- orthorhombic SrCo2As4 (space group Fddd, #70): DFT-PBE maximum site-projected spin moment 0.460 Bohr magnetons
- zinc-blende GeC (space group F-43m), +2% biaxial strain in the (001) plane: DFT-PBEsol volume 12.2 A^3/atom
- Al3P2As (space group P3m1), -1.6% biaxial strain in the (0001) plane: GW (G₀W₀@LDA) calculated band gap E_g 1.66 eV
- trigonal Ga3Te2S (space group P-3m1, #164), P-3m1 configuration, 33% heteroatomic pairs: DFT (r2SCAN) calculated band gap E_g 0.00 eV
- tetragonal TaNbSe8 (space group P422, #89), -1.5% biaxial strain parallel to (001): DFT-PBE volume 22.6 A^3/atom
- monoclinic Y2GaAlN4 (space group P2/m, #10), lattice fixed to that of Y2ScAlN4: PET-OMAD-S (machine-learned potential) (remark: without LO-TO splitting) highest-frequency Γ mode without LO–TO splitting 581 1/cm
- trigonal MnTiPSb (space group P3m1, #156), at 2 gigapascals: MACE-MPA-0 (machine-learned potential) volume 17.2 A^3/atom
- rhombohedral KNaF2 (space group R-3m, #166), sheared by +6.75% between the [11-20] and [0001] axes: DFT-PBEsol lowest zone-centre optic mode frequency (negative when imaginary) 116.8 1/cm
- trigonal MgZnO2 (space group P3m1, #156), sheared by +4.5% between the [1-100] and [11-20] axes: GW (G₀W₀@PBE) calculated band gap E_g 3.32 eV; vs measured: Mg0.5Zn0.5O (alloy): band gap = 4.5 eV (film)
- trigonal magnesium tin nitride (MgSnN2) (space group P3m1, #156), at 12 gigapascals: MS2 volume 12.9 A^3/atom
- monoclinic Sc5AlN6 (space group P2/m, #10): DFT-PBEsol density ρ 4.340 g cm⁻³, nearest-neighbor distance averaged over all atoms 2.184 Å, unit-cell parameter a 5.406 Å, b-axis length 3.116 Å, unit-cell parameter c 7.628 Å, conventional unit-cell parameter β 90.31 degrees
- bridgmanite (magnesium metasilicate) (space group Pnma, #62): DFT-PBEsol volume 8.2 A^3/atom; vs measured: volume = 8.14 Å³/atom (298 K, diffraction)
- tetragonal FeCo3PtNi3 (space group P-4m2, #115): DFT (r2SCAN) magnetic moment 1.38 μB per atom
- tetragonal Mg4As2S (space group P4/mmm, #123): DFT-PBE enthalpy of formation -0.55 eV atom⁻¹
- rhombohedral rhenium hexachloride (ReCl6) (space group R-3, #148), at 6 gigapascals: DFT (r2SCAN) magnetic moment 0.14 μB per atom
- orthorhombic BST50 (BaSrTi2O6) (space group Amm2, #38), +3% biaxial strain parallel to (001): DFT-PBE (remark: doubtful) hole effective mass (harmonic mean over directions) 1.179 m_0
- hexagonal In2NI (space group P-6m2, #187): rVV10 enthalpy of formation 0.06 eV atom⁻¹
- Bi3SbSe6, isolated sheet, uniaxial strain of +2% in the sheet plane, transverse to the shortest primitive vector: PBE0@PBE (remark: doubtful) ionization potential (IP) 6.35 eV
- Cs4MnSn2O7 (space group P-1): PBE+U enthalpy of formation -1.83 eV atom⁻¹
- rhombohedral LiHNb2O6 (space group R3, #146), at 1.5 gigapascals: DFT-PBEsol hole effective mass (harmonic mean over directions) 1.701 m_0
- 21R-SiC (space group R3m), +3.6% biaxial strain in the (0001) plane: DFT-PBE hole effective mass (harmonic mean over directions) 0.508 m_0, ΔE vs. the undeformed cell 44.94 meV per atom, mean in-plane stress σ_∥ (positive = tensile) 17.78 GPa; vs measured: unstrained SiC (α, hexagonal, P63mc): hole mass = 1 m_e
- orthorhombic SRO (SrRuO3) (space group Imma, #74): revPBE density of states N(E) averaged over approximately E_F ± 0.2 eV 0.382 states/eV per atom, spin polarisation in the vicinity of the Fermi level -54.15 %, maximum site-projected spin moment 1.052 Bohr magnetons; vs measured: SrRuO3 (Pnma): ordered moment = 1.4 μB (for Ru, at a low temperature, by neutron diffraction, on a powder)
- hexagonal Ba3Mo2MnO9 (space group P63/mmc, #194): PBE+U unit-cell parameter a 5.953 Å, unit-cell parameter c 14.10 Å
- monoclinic Ag3Cu3Sn2 (space group Pm, #6), -2% biaxial strain parallel to (100): DFT-PBE unit-cell parameter a 5.359 Å, b-axis length 4.506 Å, unit-cell parameter c 5.614 Å, density ρ 9.209 g cm⁻³, nearest-neighbor distance averaged over all atoms 2.755 Å, shortest center-to-vertex distance in the Sn coordination polyhedron 2.745 Å
- rhombohedral TiBiFe2O6 (space group R3, #146): r2SCAN+rVV10 (remark: not the ground state) Fermi-level density of states 0.525 states/eV per atom, spin polarisation in the vicinity of the Fermi level -100 %, maximum site-projected spin moment 3.917 Bohr magnetons
- Pd3Sn (space group P-6m2), +1.2% biaxial strain in the (0001) plane: revTPSS Fermi-surface average of v_F 4.034 10⁵ m/s
- tetragonal Pb2ZnO3 (space group P4mm, #99): rev-vdW-DF2 (remark: doubtful) unit-cell parameter c 13.41 Å
- hexagonal lithium chloride (LiCl) (space group P63mc, #186), -1.6% biaxial strain parallel to (0001): DFT-PBEsol static dielectric constant 4.4; vs measured: unstrained LiCl (Fm-3m): static permittivity = 11 (single crystal, 293 K, at 1 MHz)
- ScAlN2 (space group P3m1), on the lattice of GaAlN2: DFT-PBEsol (remark: without LO-TO splitting) highest-frequency Γ mode without LO–TO splitting 853 1/cm
- trigonal Ga2AlPAs2 (space group P3m1, #156): WC enthalpy of formation -0.40 eV atom⁻¹
- rhombohedral TaNb3WC5 (space group R3m, #160): PET-MAD-S 1.6 (machine-learned potential) incompressibility 267 GPa
- wurtzite ZnS (space group P63mc), started as wurtzite: DFT (r2SCAN) (remark: doubtful: it includes the strain energy of another functional's geometry) enthalpy of formation -0.98 eV atom⁻¹; vs measured: ZnS (phase not stated): formation enthalpy = -205.98 kJ/mol (298.15 K)